r2SCAN predicts that BaTa₂As₂O₁₁ (R-3m, No. 166) has a length of lattice vector a of 5.456 angstrom, a unit cell dimension c of 28.95 angstrom, a crystallographic density Dx of 5.506 g/cm3, an average nearest-neighbour interatomic distance of 1.819 angstrom and a longest O bond length in the first coordination shell of 1.891 angstrom.

r2SCAN gives the magnesium cadmium zinc sulfide MgCdZnS₃ (R3m, No. 160) a length of lattice vector a of 3.984 angstrom, a unit cell dimension c of 29.46 angstrom, a crystallographic density Dx of 3.668 g/cm3 and an average nearest-neighbour interatomic distance of 2.410 angstrom.

r2SCAN predicts that B₅P₂AsBi₂ (C2, No. 5) (5 GPa) has a length of lattice vector a of 10.88 angstrom, a b of 4.888 angstrom, a unit cell dimension c of 7.690 angstrom, a crystallographic density Dx of 6.960 g/cm3, an average nearest-neighbour interatomic distance of 2.029 angstrom and a shortest Bi–X distance (X in the first shell) of 2.288 angstrom.

r2SCAN gives LiCa₂NTe (P4/mmm, No. 123) a length of lattice vector a of 4.888 angstrom, a unit cell dimension c of 4.268 angstrom, a crystallographic density Dx of 3.725 g/cm3 and an average nearest-neighbour interatomic distance of 2.480 angstrom.

PBEsol gives MgPb2Se3 (P-3m1) (+2.4% biaxial strain in the (0001) plane) a length of lattice vector a of 4.257 angstrom, a unit cell dimension c of 10.06 angstrom, a crystallographic density Dx of 7.104 g/cm3, an average nearest-neighbour interatomic distance of 2.933 angstrom, a shortest Mg–X distance (X in the first shell) of 2.829 angstrom and a longest Mg bond length in the first coordination shell of 2.829 angstrom.

r2SCAN predicts that the lanthanum titanium niobium germanide La₂TiNbGe₂ (P-4m2, No. 115) (-1% equibiaxial strain in (001)) has a length of lattice vector a of 4.064 angstrom, a unit cell dimension c of 8.531 angstrom, a crystallographic density Dx of 6.646 g/cm3, an average nearest-neighbour interatomic distance of 2.848 angstrom, a shortest Nb–X distance (X in the first shell) of 2.737 angstrom and a longest Nb bond length in the first coordination shell of 2.873 angstrom.

r2SCAN gives NiAs-type CrSe (remark: not the ground state) a length of lattice vector a of 3.779 angstrom, a unit cell dimension c of 6.226 angstrom, a crystallographic density Dx of 5.649 g/cm3 and an average nearest-neighbour interatomic distance of 2.680 angstrom. When it is measured, a = 3.68, c = 6.02 Å (NiAs type, composition may deviate from nominal) and the density is 6.1 g/cm³.

r2SCAN predicts that Rb2NaAlH6 (Fm-3m) has a length of lattice vector a of 8.274 angstrom, a crystallographic density Dx of 2.662 g/cm3, an average nearest-neighbour interatomic distance of 2.068 angstrom and an average distance between Rb and its 12 nearest neighbours of 2.940 angstrom.

HSE06 gives the indium gallium aluminum nitride InGa₃AlN₅ (R3m, No. 160) (-0.8% equibiaxial strain in (0001)) a length of lattice vector a of 3.200 angstrom, a unit cell dimension c of 39.94 angstrom, a crystallographic density Dx of 5.920 g/cm3, an average nearest-neighbour interatomic distance of 1.938 angstrom, a shortest Ga–X distance (X in the first shell) of 1.916 angstrom and a longest Ga bond length in the first coordination shell of 1.962 angstrom.

r2SCAN predicts that Si₅C₃ (I-42m, No. 121) (+1.5% axial strain in the [001] direction) has a length of lattice vector a of 4.629 angstrom, a unit cell dimension c of 9.346 angstrom, a crystallographic density Dx of 2.926 g/cm3, an average nearest-neighbour interatomic distance of 1.970 angstrom, a shortest C–X distance (X in the first shell) of 1.922 angstrom and a longest C bond length in the first coordination shell of 1.966 angstrom.

r2SCAN gives the zirconium lead oxide Zr₃PbO₈ (I-42m, No. 121) a length of lattice vector a of 5.143 angstrom, a unit cell dimension c of 10.65 angstrom, a crystallographic density Dx of 7.176 g/cm3, an average nearest-neighbour interatomic distance of 2.081 angstrom and an average distance between Zr and its 4 nearest neighbours of 2.089 angstrom.

r2SCAN gives MnP-type NiSi (Pnma) (-1% biaxial strain in the (100) plane) a length of lattice vector a of 5.176 angstrom, a b of 3.289 angstrom, a unit cell dimension c of 5.523 angstrom, a crystallographic density Dx of 6.129 g/cm3, an average nearest-neighbour interatomic distance of 2.261 angstrom and a shortest Si–X distance (X in the first shell) of 2.261 angstrom. Measurements on NiSi (Pnma) find a = 5.173, b = 3.338, c = 5.605 Å (diffraction, on the paper's own axes). Measurements on unstrained NiSi (Pnma) find a density of 5.92 g/cm³.